Formula & Space group & System & Method & V_0 (RPBE) [Å³ per atom] & RPBE formation energy [eV/atom] & lab value \\
\hline
In3Pt2 & P-3m1, no. 164 & compare: mixture & RPBE & 21.31 & -0.455 & - \\
TiGeSe & P4/nmm, no. 129 & compare: mixture & RPBE & 17.77 & -0.689 & - \\
Ir3Si & I4/mcm & compare: mixture & RPBE & 14.16 & -0.364 & formation enthalpy -36.7 kcal/mol, or -0.398 eV/atom (298 K) \\
TiGeSb & Pnma, no. 62 & compare: structure & RPBE & 19.75 & -0.351 & TiGeSb (P4/nmm): volume 18.76 Å³/atom (295 K, diffraction) \\
W2CO2 & P6_3/mmc, no. 194 & compare: mixture & RPBE & 13.30 & -1.109 & - \\
NiTiGe & Pnma, no. 62 & compare: structure & RPBE & 14.37 & -0.647 & - \\